Calculated properties

Task: estimate the MACE-MPA-0+D3(BJ) (machine-learned potential) result for Ga2TeSe in P3m1 (+0.8% uniaxial strain along [11-20]).
Answer: volume 27 Å³/atom

Q: What does PET-OMat-S (machine-learned potential) give for RuCo intermetallic in P3m1 ((0001) in-plane biaxial strain of -1%)?
A: The volume is 12 Å³/atom.

Task: estimate the PBE result for Pb3HgS4 in R-3m.
Answer: volume 26 Å³/atom

Task: estimate the PET-OMat-S (machine-learned potential) result for PbAs2S4 in Pnma.
Answer: volume 24 Å³/atom
Experiment gives it a volume of 23.16 Å³/atom (diffraction).

Q: What does PBEsol give for Ag2ZnSnS4 in I-4?
A: The volume is 22 Å³/atom.

Q: What does GFN1-xTB (tight binding) give for W2S3Se in P3m1 (remark: doubtful: it relaxed to a cell whose proportions differ from the given one's by over 8%)?
A: The volume is 17 Å³/atom.

Q: What does LDA give for the hafnium vanadium niobium nitride HfVNb2N4 in P2/m?
A: The volume is 10 Å³/atom.

Task: estimate the PBE result for the tantalum tungsten molybdenum nitride TaWMoN3 in R3 ((0001) in-plane biaxial strain of +1.5%).
Answer: volume 11 Å³/atom

Q: What does MACE-MPA-0 (machine-learned potential) give for YFeCu intermetallic in Imma?
A: The volume is 17 Å³/atom.

Q: What does r²SCAN give for SnGeSi in Pmm2 (under uniaxial strain of -0.75% in the [001] direction)?
A: The volume is 25 Å³/atom.

Task: estimate the PBEsol result for strontium aluminum niobate in P4/mmm.
Answer: volume 12 Å³/atom

Q: What does PBEsol give for silica in Cc (under uniaxial strain of -1.5% in the [100] direction) (remark: doubtful)?
A: The volume is 16 Å³/atom.
Experimentally, unstrained SiO2 (Cc) has a volume of 14.74 Å³/atom (diffraction).